DFT results

With WC, we obtain for Sc2SSe2 (Immm) (remark: doubtful: the gap is so narrow that the bands may be crossed or inverted) a computed energy gap of 0.1 eV.
With DFT (LDA), we obtain for C$_{10}$H$_{11}$NTe (P-1) (under an applied pressure of 2 GPa) a m$_{h}$* (harmonic average over directions) of 2.141 mₑ.
With LDA (VWN), we obtain for the Re-Ni-Sn compound ReNiSn (P-43m) (under an applied pressure of 20 GPa) a DOS within ~0.4 eV of E$_{F}$ of 0.904 states/eV per atom and a largest atomic spin magnetic moment of 0.000 Bohr magnetons.
With DFT-HSE06, we obtain for LaMnSi2 (Cmcm) (remark: doubtful) a Hill shear modulus of 63.78 GPa, a Young's modulus (Voigt–Reuss–Hill average) of 153.2 GPa, a Poisson's ratio (Hill) of 0.201, a v$_{L}$ (polycrystal) of 5.742 km s⁻¹, a v$_{t}$ (polycrystal) of 3.511 km s⁻¹ and a θ$_{D}$^el of 424.8 K.
With evGW0@r2SCAN, we obtain for Bi$_{3}$GaS$_{3}$Te$_{3}$ (Pm) a threshold energy for strong absorption (10 per micrometer) of 2.205 eV, a reflectance at 589 nm of 41.72 %, an index of refraction n for 589 nm light of 4.623, an extinction coefficient at 589 nm of 0.334, an index of refraction n for 193 nm light of 0.929 and an extinction coefficient at 193 nm of 1.905.
With OFR2, we obtain for the lithium hafnium chloride LiHf$_{2}$Cl$_{6}$ (P-31m) (under an applied pressure of 0.5 GPa) a volume of 20 Å^3/atom.
Calculations on the Ca-Ag-Al-Ga compound CaAg$_{5}$AlGa (Cmcm) with DFT-r2SCAN yield a computed energy gap of 0.0 eV.
Calculations on the magnesium mercury zinc telluride Mg$_{2}$Hg$_{3}$Zn$_{2}$Te$_{7}$ (R3m) with SevenNet-0+D3(BJ) (machine-learned potential) yield a Hill shear modulus of 9.47 GPa, a Young's modulus (Voigt–Reuss–Hill average) of 26.39 GPa, a C$_{11}$ of 55.22 GPa, a C$_{12}$ of 34.41 GPa, a C$_{13}$ of 32.17 GPa and a C$_{33}$ of 64.87 GPa.
Calculations on the Ti-V-Fe compound Ti$_{2}$V$_{3}$Fe (R-3m) with optB88-vdW yield a DOS within ~0.2 eV of E$_{F}$ of 0.938 states/eV per atom.
Calculations on Ti2Fe2RhPdAl2 (P-4m2) with PBEsol+DMFT yield a maximum dynamically screened moment of a d shell in the paramagnetic state of 0.406 Bohr magnetons, an instantaneous d-shell moment (maximum over sites) of 1.716 Bohr magnetons and a quasiparticle mass enhancement 1/Z of 1.503.
Measurements on Ca3SiO (Pnma) at ambient pressure find a band gap of 0.87 eV (powder, diffuse reflectance). Calculations on Ca3SiO (Pnma) (at 4.5 GPa) with LC-ωPBE yield a computed min. direct gap of 4.482 eV.
With mBEEF, we obtain for the V-Mo compound V$_{3}$Mo$_{13}$ (Amm2) a computed energy gap of 0.0 eV.
Calculations on BaSnF6 (Fm-3m) (-1.6% (111) biaxial strain) with DFT-PBEsol yield a strain energy per atom of 1.149 meV atom⁻¹ and a mean in-plane stress (negative in compression) of -0.351 GPa.
With DFT-HSE06, we obtain for ScInGaTiO6 (R3) a net spin moment of 0.1 μ_B/atom.
With DFT-HSE06, we obtain for the magnesium zinc mercury arsenide Mg$_{4}$ZnHgAs$_{4}$ (P3m1) (uniaxial strain ∥ [0001]: -1.5%) a volume of 21 Å^3/atom.
With DFT-PBEsol, we obtain for MgGaSiN3 (Cc) (+2% biaxial strain in the (001) plane, other dimensions held) a computed energy gap of 3.1 eV.
Calculations on Na$_{2}$Li$_{2}$SeTe (P4mm) with DFT-r2SCAN yield a computed energy gap of 2.7 eV.
Calculations on Sr2GeO4 (Fddd) (-0.8% uniaxial strain along [100]) with DFT-HSE06 yield a computed energy gap of 5.2 eV.
With OFR2, we obtain for VNb2WSe8 (Pmm2) (remark: doubtful) a net spin moment of 0.2 μ_B/atom.
With DFT-r2SCAN, we obtain for Cs$_{2}$CuAsCl$_{6}$ (Fm-3m) a Hill shear modulus of 10.97 GPa, a Young's modulus (Voigt–Reuss–Hill average) of 29.97 GPa, a C$_{11}$ of 59.79 GPa, a C$_{12}$ of 18.28 GPa and a C$_{13}$ of 34.27 GPa.
With HSE12, we obtain for Na$_{2}$Sb$_{2}$SeS$_{3}$ (C2/m) a computed energy gap of 1.7 eV.
Calculations on the W-Co-Pd compound WCo$_{4}$Pd$_{4}$ (Cm) with DFT-PBEsol yield a volume of 13 Å^3/atom.
With PET-OMat-S (machine-learned potential), we obtain for the Co-In compound Co$_{2}$In (P6$_{3}$/mmc) (remark: doubtful: the cell is unstable against strain in DFT) a bulk modulus K of 132 GPa.
Calculations on the titanium cobalt boride TiCo$_{2}$B$_{4}$ (Immm) with revTPSS yield a DOS within ~0.2 eV of E$_{F}$ of 0.408 states/eV per atom.